First-principles data

[HSE06] FO7Ta3 (space group Cmmm, no. 65): theoretical energy band gap = 2.96 eV
[r2SCAN+rVV10] AlO6SbSr2 (space group I4/m, no. 87): theoretical energy band gap = 3.26 eV
[HSE06] Zn2PN3 (space group Cmc21): theoretical energy band gap = 4.23 eV; vs experimental value: band gap 3.7 eV (powder, diffuse reflectance)
[HSEsol] BaMgO2 (space group P3121, no. 152): theoretical energy band gap = 4.72 eV
[r2SCAN] InNOZn (space group Pca21, no. 29): theoretical energy band gap = 0.52 eV
[HSE06] Mg3N4W (space group Pmn21, no. 31): theoretical energy band gap = 4.83 eV
[HSE06] BaGeS3 (space group P21/c, no. 14): theoretical energy band gap = 3.13 eV
[HSE06] BaMg2O3 (space group Immm, no. 71): theoretical energy band gap = 4.70 eV
[r2SCAN] Cd3Cl3P (space group Pm, no. 6): theoretical energy band gap = 1.63 eV; vs experimental value: Cd3Cl3P (phase not stated): optical gap 2.7 eV (UV-visible absorption)
[r2SCAN] Zr5Os (space group C2/m): theoretical energy band gap = 0.00 eV
[r2SCAN] IrNb (space group Pmma, no. 51): theoretical energy band gap = 0.00 eV; vs experimental value: IrNb (phase not stated): band gap 0 eV (a metal, no gap)
[r2SCAN] B4Cr3 (space group Immm, no. 71): theoretical energy band gap = 0.00 eV; vs experimental value: band gap 0 eV (metallic, no gap)
[HSE06] half-Heusler PdSnTi (space group F-43m, no. 216): theoretical energy band gap = 0.73 eV
[HSE06] ferroelectric lithium tantalate (space group R3c, no. 161): theoretical energy band gap = 5.46 eV; vs experimental value: band gap 4.7 eV
[r2SCAN+rVV10] orthorhombic AIS: theoretical energy band gap = 0.93 eV; vs experimental value: band gap 1.96 eV (orthorhombic, single crystal)
[r2SCAN] Fe3In2Tm12 (space group I4/mmm, no. 139) (remark: 4f levels left out): theoretical energy band gap = 0.00 eV
[HSE06] B2LaO6Sc (space group R-3, no. 148): theoretical energy band gap = 6.66 eV
[HSE06] antiperovskite AsMg3N (space group Pm-3m, no. 221): theoretical energy band gap = 2.31 eV
[an optimally tuned hybrid with spin-orbit coupling] clinoenstatite-type magnesium metagermanate: theoretical energy band gap = 6.05 eV; vs experimental value: MgGeO3 (Pbca): optical gap 5.68 eV (polycrystal, 295 K, diffuse reflectance)
[r2SCAN+U+rVV10] magnesium orthovanadate (Mg3V2O8) (space group Cmce, no. 64): theoretical energy band gap = 3.76 eV; vs experimental value: optical gap 3.85 eV (fundamental absorption boundary, optical absorption)
[HSE06] InSbSe (space group C2/m, no. 12): theoretical energy band gap = 0.19 eV
[r2SCAN] CTh2 (space group R-3m, no. 166): theoretical energy band gap = 0.00 eV
[DD-r2SCANH] magnesium sulphide (MgS) (space group F-43m, no. 216): theoretical energy band gap = 5.74 eV
[PBEsol] Ca7Sb3N2 (space group I4/mmm): theoretical energy band gap = 0.00 eV
[r2SCAN+rVV10] CdCu2SSe3Si (space group Cm, no. 8): theoretical energy band gap = 0.93 eV
[HSE06] AgRbS3Zr (space group P21/m, no. 11): theoretical energy band gap = 1.62 eV
[HSE06] zinc-blende gallium(III) phosphide (space group F-43m, no. 216): theoretical energy band gap = 2.28 eV; vs experimental value: band gap 2.24 eV (sphalerite, 298 K)
[HSE06] trirutile-type magnesium tantalate: theoretical energy band gap = 4.44 eV; vs experimental value: optical gap 4.28 eV (at an unstated temperature, from the absorption edge in transmission, on a single crystal)
[HSE06+D3] magnesium bromide (MgBr2) (space group Ibam, no. 72): theoretical energy band gap = 5.35 eV; vs experimental value: MgBr2 (P-3m1): band gap 8.2 eV
[r2SCAN] La2Ir4ZnGe3 (space group P-4m2): theoretical energy band gap = 0.00 eV
[r2SCAN+rVV10] N2NaTa (space group Fd-3m, no. 227): theoretical energy band gap = 0.40 eV
[r2SCAN] Fe7N2Pt (space group Fm-3m, no. 225): theoretical energy band gap = 0.00 eV